Calculated properties

formula & space group & case & method & formation energy from the elements [eV/atom] & expt. \\
\hline
Ge1 Li1 Pt1 & Pnma, No. 62 & - & r2SCAN+rVV10 & -0.64 & - \\
Fe1 Ir1 & Pmma, No. 51 & without spin polarization & r2SCAN & 0.26 & - \\
Cu2 S2 Se2 Sn1 Zn1 & C2, No. 5 & - & r2SCAN & -0.52 & - \\
Pr1 S3 Tl3 & P21/m, No. 11 & - & HSE06 & -1.09 & - \\
Ni5 Pt4 & I4/mmm, No. 139 & - & r2SCAN & -0.10 & - \\
Tl2Se3 & C2/c & - & optB86b-vdW & -0.22 & - \\
Lu1 N1 & Fm-3m, No. 225 & - & r2SCAN & -2.07 & formation enthalpy = -339 kJ/mol, or -1.76 eV/atom (rock salt) \\
Bi3 Nd1 S6 & P21/m, No. 11 & - & r2SCAN+rVV10 & -0.94 & - \\
Ca3 O6 W1 & R-3, No. 148 & - & r2SCAN+rVV10 & -3.11 & Ca3 O6 W1 (P21/c): formation enthalpy = -2930 kJ/mol (298 K, thermochemical tables) \\
Mg5 N4 Zn1 & Pmmn, No. 59 & - & r2SCAN & -0.70 & - \\
Ni2PdS4 & Imma & - & r2SCAN+rVV10 & -0.44 & - \\
Cu2 Pt1 Sc3 & P-3m1, No. 164 & - & PBEsol & -0.62 & - \\
Li1 Ni3 O4 & C2/m, No. 12 & - & HSE06 & -1.50 & - \\
Ba4 Ga3 Si1 & Pmm2, No. 25 & - & r2SCAN & -0.47 & - \\
Ca1 Cd1 S4 Zn2 & I-42m, No. 121 & - & r2SCAN & -1.18 & - \\
Ag2BiCuSe4 & I-4 & - & PBEsol & -0.08 & - \\